DFT results

compound  symmetry  case  theory  result  experiment
Al3Co4Ni  #99  under +3.38% shear between [001] and [100]  WC  net magnetic moment μ 0.60 Bohr magnetons per atom  -
B2La2N2NiRh  #115  -  SCAN  atomic volume 13.3 A^3/atom  -
BiCoRh2  #139  spin-parallel state  PBEsol+SOC  net magnetic moment μ 0.52 Bohr magnetons per atom  -
AlB2-type B2Cr  -  under uniaxial strain of -1% in the [0001] direction  rVV10  atomic volume 7.7 A^3/atom  unstrained B2Cr (P6/mmm): volume = 7.82 Å³/atom (diffraction)
AgBiNa2S4  #3  -  AM05  DOS within ~0.4 eV of EF 0.418 states/eV per atom  -
wurtzite-derived Mg2N3Sb  -  -  DFT (PBEsol)  B0 121 GPa  -
Ta4Co3  P6/mmm  -  AM05  calculated E_gap 0.00 eV  -
HgMgSeTe  #31  -  r2SCAN meta-GGA  atomic volume 30.8 A^3/atom  -